Simulation summary

We ran r2SCAN + SOC on BaAu2Se2 (space group I4_1/amd) and found that its 900 K thermoelectric power (TEP) without doping is -381 μV K⁻¹. When p-type conduction in Cs2Pt3S4 (space group Fmmm) is calculated with HSE06 + SOC, the largest ratio of power factor to scattering time at 300 K is 6.8 ×10¹⁰ W/(m K² s), the largest ratio of power factor to scattering time at 600 K is 12 ×10¹⁰ W/(m K² s) and the largest ratio of power factor to scattering time at 900 K is 13 ×10¹⁰ W/(m K² s). We ran HSE06 + SOC on CuCd2InS4 (space group I-42m) and found that its 900 K thermoelectric power (TEP) without doping is -570 μV K⁻¹. When gadolinium pyrosilicate (Gd2Si2O7) (space group P2_1/c) is calculated with r2SCAN and HSE06, the highest polar longitudinal optical phonon frequency is 1061 cm^-1. We ran r2SCAN + SOC on p-type conduction in rubidium tetraperoxotantalate (Rb3Ta(O2)4) (space group I-42m) (remark: The holes are so heavy that they may hop rather than move in bands, which the calculation assumes) and found that its S at carrier concentration 1e+18 cm⁻³ and T = 900 K is 829 μV K⁻¹, its S at carrier concentration 1e+19 cm⁻³ and T = 900 K is 631 μV K⁻¹, its S at carrier concentration 1e+20 cm⁻³ and T = 900 K is 432 μV K⁻¹ and its S at carrier concentration 1e+21 cm⁻³ and T = 900 K is 233 μV K⁻¹. When Ag5Cl2F3 (space group C2/m) is calculated with DFT-r2SCAN (remark: has imaginary modes; without LO-TO splitting), the highest phonon wavenumber at q = 0 (without LO–TO splitting) is 265 cm^-1. When mobile electrons in ZnSnP14 (space group Pnma) is calculated with r2SCAN + SOC, the S at carrier concentration 1e+18 cm⁻³ and T = 900 K is -732 μV K⁻¹, the S at carrier concentration 1e+19 cm⁻³ and T = 900 K is -537 μV K⁻¹, the S at carrier concentration 1e+20 cm⁻³ and T = 900 K is -340 μV K⁻¹ and the S at carrier concentration 1e+21 cm⁻³ and T = 900 K is -152 μV K⁻¹. In the lab, WS2 (P63/mmc) shows a refractive index of 2.44 (layered, uniaxial, at 1550 nm, along c, spectroscopic ellipsometry) and a size of the birefringence of 1.31 (roughly, optically negative, for light of 1,550 nm, by spectroscopic ellipsometry, on exfoliated multilayer flakes). In the lab, WS2 (3R, R3m) shows an electronic permittivity of 6.8 (along c, from reflectance at 0.83 um, at liquid-nitrogen temperature). When 2H-tungsten disulfide is calculated with DFT-HSE06, the high-frequency dielectric constant is 10.1, the refractive index n is 3.18, the birefringence is 1.342, the normal-incidence reflectance below the band gap is 0.272 and the high-frequency polarizability α_∞ is 9.88 Å³ per formula unit.